Computed values

Formula; Space group; experimental value; Functional; Cell volume per atom [Å^3/atom]
rhombohedral InBiO3; R32; InBiO3 (Pna21): volume = 13.99 Å³/atom (diffraction); PET-OMat-S (machine-learned potential); 15.1
2H-GaP; -; GaP (F-43m): volume = 20.24 Å³/atom (diffraction); PET-OMAD-S+D3(BJ) (machine-learned potential); 19.5
MnFe3Ni12; P4/mmm; -; SevenNet-0 (machine-learned potential); 11.1
cubic Co3Fe; Pm-3m; -; DFT-PBEsol; 10.6